Computed values

Task: estimate the HSE06@PBE result for SrGaSnH (space group P3m1, No. 156) (ε_biax = -0.8% in the (0001) plane).
Answer: calculated band gap 0.9 eV

Task: estimate the GW (G0W0 from PBE) result for antifluorite K2Se (at 1 gigapascals).
Answer: calculated band gap 3.9 eV

Q: What does HSE06 give for zinc-blende BP (space group F-43m, No. 216)?
A: The calculated band gap is 2.0 eV.
When it is measured, the band gap is 2.1 eV.

Task: estimate the PBEsol+SOC result for Zr2CB (space group P-3m1) (on the lattice of Zr2CN).
Answer: calculated band gap 0.0 eV

Q: What does r²SCAN give for pyrite FeS2?
A: The calculated band gap is 0.6 eV.

Q: What does PBEsol give for Al3N2As (space group P3m1, No. 156)?
A: The calculated band gap is 0.0 eV.

Q: What does PBEsol give for NiAgIr2 (space group P4/mmm, No. 123)?
A: The calculated band gap is 0.0 eV.

Q: What does HSE06+D3(BJ) give for zinc-blende AlP (space group F-43m)?
A: The calculated band gap is 2.3 eV.
As measured, AlP (F-43m) has a band gap of 2.45 eV (zincblende, 298 K, indirect).

Task: estimate the PBE0@PBE result for BaAlSiH (space group P3m1, No. 156) ([0001] axis strained uniaxially by -2.4%).
Answer: calculated band gap 1.7 eV

Task: estimate the SCAN result for SrBr2 (space group Fm-3m, No. 225) (with the lattice vectors of SrCl2).
Answer: calculated band gap 4.7 eV

Q: What does PBEsol give for LuNi2Si2 (space group I4/mmm, No. 139)?
A: The calculated band gap is 0.0 eV.

Q: What does HSE06 give for MgAgAs-type TiPtGe?
A: The calculated band gap is 1.7 eV.

Task: estimate the PBEsol result for Al4P3N (space group R3m).
Answer: calculated band gap 0.4 eV

Q: What does GW (G0W0 from PBE) give for fluorite CaF2?
A: The calculated band gap is 10.7 eV.
When it is measured, the band gap is 12.0 eV (fluorite).

Q: What does PW91+SOC give for tetragonal PbTiO3 (ε_biax = +1.6% in the (001) plane) (remark: doubtful: it relaxed to a cell whose proportions differ from the given one's by over 8%)?
A: The calculated band gap is 1.8 eV.

Q: What does PBE give for GaBP2 (space group P3m1) (+2% biaxial strain in the (0001) plane)?
A: The calculated band gap is 0.5 eV.

Q: What does LDA give for RbI (space group Fm-3m, No. 225) (with the lattice vectors of KI)?
A: The calculated band gap is 4.1 eV.
Experimentally, unstrained RbI (NaCl structure, Fm-3m) has a band gap of 6.3 eV.

Task: estimate the PBE0@PBE result for wurtzite AlN (space group P6_3mc, No. 186).
Answer: calculated band gap 6.2 eV
In the lab, it shows a band gap of 6.2 eV (2H, direct).

Task: estimate the LDA result for AlBNP (space group R3m, No. 160) (sheared by +4.5% between the [1-100] and [0001] axes).
Answer: calculated band gap 0.5 eV

Task: estimate the PBEsol result for LuBi2O4Br (space group P4/mmm, No. 123).
Answer: calculated band gap 1.2 eV

Q: What does GLLB-SC give for ZnIn2O4 (space group Fd-3m) (on the lattice of ZnGa2O4)?
A: The calculated band gap is 4.2 eV.

Task: estimate the PBEsol result for WTaCSi (space group P3m1, No. 156) (with the lattice vectors of WMoCSi).
Answer: calculated band gap 0.0 eV

Task: estimate the GW (G0W0 from PBE) result for AlAs (space group F-43m, No. 216) (with the lattice vectors of AlP).
Answer: calculated band gap 1.9 eV
In the lab, unstrained AlAs (F-43m) shows a band gap of 2.2 eV (0 K).

Task: estimate the PBE0@PBE result for GeSiC2 (space group R3m, No. 160) (ε_biax = +0.8% in the (0001) plane).
Answer: calculated band gap 1.8 eV